DFT results

RbNaS in P4/nmm; RPBE; atomic volume: 31 Å³/atom; vs observed: volume 27.78 Å³/atom (diffraction)
Si2N2O in Cmc21, +3.6% biaxial strain in the (010) plane; PBE+D4; atomic volume: 13 Å³/atom; vs observed: unstrained Si2N2O (Cmc21): volume 11.70 Å³/atom (diffraction)
VPd₂O₄ in P4₂/mbc; PBE+U; atomic volume: 15 Å³/atom
ordered AlSe₀.₅S₀.₅ in P-6m2; PBE+D3(BJ) (remark: doubtful); atomic volume: 23 Å³/atom
AlCuPt₂ in P4/mmm, uniaxial strain ε = +1.2% along [001]; MACE-MPA-0 (machine-learned potential); atomic volume: 14 Å³/atom
Ag3Cu4Al5 in Cmm2; PBEsol; atomic volume: 15 Å³/atom
ordered Al₀.₅In₀.₅N in R-3m; RPBE; atomic volume: 11 Å³/atom
NiIrSi in F-43m; PBE; atomic volume: 14 Å³/atom
Ti₂ZrBa₃O₉ in Cmm2, external pressure of 2.5 GPa; PW91; atomic volume: 14 Å³/atom
Zr₂SiN₃ in P-3m1; MACE-MPA-0 (machine-learned potential); atomic volume: 11 Å³/atom
face-centered cubic Co; RPBE; atomic volume: 11 Å³/atom; vs observed: volume 11.13 Å³/atom (291 K, diffraction)
NbLiO₃ in C2/m, uniaxial strain ε = -0.8% along [010]; LDA; atomic volume: 11 Å³/atom; vs observed: unstrained NbLiO3 (R3c): volume 10.62 Å³/atom (293 K, diffraction)
PtIr in C2/m, external pressure of 8 GPa; CHGNet 0.3.0 (machine-learned potential); atomic volume: 15 Å³/atom
SiS₂ in Pa-3; PBEsol; atomic volume: 15 Å³/atom; vs observed: SiS2 (I-42d): volume 21.34 Å³/atom (diffraction)
CuNaCl₂ in P4/mmm; PW91; atomic volume: 20 Å³/atom
Al₃YO₆ in C2/m, biaxially strained by -2.4% in the (001) plane; PET-OMAD-S (machine-learned potential); atomic volume: 11 Å³/atom